## kesterite-type copper magnesium tin selenide
HSE results
calculated minimum direct band gap: 0.97 eV

## VO2 (vanadium dioxide) [No. 5]
HSE results
calculated minimum direct band gap: 2.23 eV
D_calc: 4.03 g/cc
energy relative to the most stable decomposition products: -35 meV per atom
lab value: VO2 (P21/c): density 4.65 g/cm³ (specific gravity)

## Mg2CdZn2Te5 [C2]
HSE results
calculated minimum direct band gap: 2.52 eV

## ilmenite-type ZnSnO3 [R-3]
HSE results
calculated minimum direct band gap: 3.50 eV
D_calc: 6.75 g/cc
energy relative to the most stable decomposition products: 60 meV per atom
lab value: band gap 3.7 eV (powder, optical absorption)

## YGaTeO6 [P-31c]
HSE results
calculated minimum direct band gap: 5.52 eV
D_calc: 5.78 g/cc
energy relative to the most stable decomposition products: -23 meV per atom

## AgCu2SbS4 [No. 121]
HSE results
calculated minimum direct band gap: 0.70 eV

## LiVCl4 [No. 12]
HSE results
calculated minimum direct band gap: 2.76 eV

## In5SnSb3Te [No. 1]
HSE results
calculated minimum direct band gap: 0.31 eV